Calculations on MoS<sub>2</sub> in P-6m2, hexagonal with r²SCAN+D3(BJ) yield a volume of 19.5 Å³ per atom. Experimentally, MoS2 (R3m) has a volume of 17.61 Å³/atom (diffraction).
With DFT (PBEsol), we obtain for MgSnSi<sub>2</sub>O<sub>7</sub> in C2, monoclinic a volume of 11.3 Å³ per atom.
Calculations on Co<sub>3</sub>Pt in I4/mmm, tetragonal (uniaxially strained by -4.5% along [001]) with DFT (PBEsol) yield a volume of 11.6 Å³ per atom.
With r2SCAN meta-GGA, we obtain for Ca<sub>2</sub>CuO<sub>3</sub> in Immm, orthorhombic (at a pressure of 10 GPa) a volume of 11.5 Å³ per atom. Measurements on Ca2CuO3 (Immm) at ambient pressure find a volume of 12.56 Å³/atom (diffraction).
Calculations on MnCo<sub>3</sub> in R-3m, rhombohedral with DFT (PBEsol) yield a volume of 10.0 Å³ per atom.
With DFT (PBEsol), we obtain for Sr2Pd4As3 in I-4m2 (-1% biaxial strain in the (001) plane) a volume of 20.1 Å³ per atom.
With HSE06+D3, we obtain for TeBiCl in P3m1, trigonal a volume of 33.6 Å³ per atom.
Calculations on SrMoS<sub>4</sub> in I4<sub>1</sub>/amd, tetragonal ((001) biaxial strain, ε = +3%) with PET-OMat-S+D3(BJ) (machine-learned potential) yield a volume of 29.4 Å³ per atom.
With r²SCAN+rVV10, we obtain for In<sub>4</sub>NAs<sub>3</sub> in P3m1, trigonal (uniaxially strained by +3% along [0001]) a volume of 25.0 Å³ per atom.
Calculations on CsLaSTe in R3m, rhombohedral with r2SCAN meta-GGA yield a volume of 37.9 Å³ per atom.
Calculations on Ti<sub>3</sub>Ru<sub>4</sub>Ir<sub>2</sub>Al<sub>3</sub> in P-3m1, trigonal with DFT (PBEsol) yield a volume of 13.7 Å³ per atom.
With HSE06 hybrid DFT, we obtain for Cd<sub>4</sub>GeSiO<sub>8</sub> in P2/m, monoclinic ((010) biaxial strain, ε = +0.8%) a volume of 11.3 Å³ per atom.
With HSE06 hybrid DFT, we obtain for BaCaSeTe in Cm, monoclinic a volume of 34.5 Å³ per atom.
Calculations on Y<sub>2</sub>O<sub>2</sub>Te in I4/mmm, tetragonal ((110) biaxial strain, ε = -1%) with rSCAN yield a volume of 18.8 Å³ per atom.
With r2SCAN meta-GGA, we obtain for NaMgSbCl<sub>6</sub> in P312, trigonal a volume of 25.8 Å³ per atom.
Calculations on Cu<sub>2</sub>V<sub>2</sub>Se<sub>3</sub>S<sub>3</sub> in Pm, monoclinic with r2SCAN meta-GGA yield a volume of 18.9 Å³ per atom.